DFT results

Crystal; Space group; Method; V/N [Å3/atom]; measured
Cd2ZnS3; Cmc2_1; r2SCAN+rVV10; 23; -
Au2Ge5Te6Se2; P-3m1; r2SCAN; 26; -
LaCuSbAs; P4/nmm; PBEsol; 22; -
BaCaSn; Pnma; r2SCAN; 38; -
ZrCu2P2; P-3m1; r2SCAN; 15; -
delta-yttrium dihydride; Fm-3m; r2SCAN+rVV10; 12; volume = 11.71 Å³/atom (diffraction)
HgSbO3; P-1; r2SCAN; 15; -
GaAl3Sb4; I-42m; r2SCAN+D4; 29; -